crystal	symmetry	system	theory	result	measured
AgNiSi4	P4/mmm	-	DFT (PBEsol)	formation energy per atom 0.00 eV per atom	-
magnesium orthogermanate	P-3m1	biaxially strained by -0.5% in the (0001) plane	rigid-ion Morse (force field)	V/N 11.3 Å3/atom	unstrained Mg2GeO4 (Fd-3m): volume = 10.01 Å³/atom (diffraction)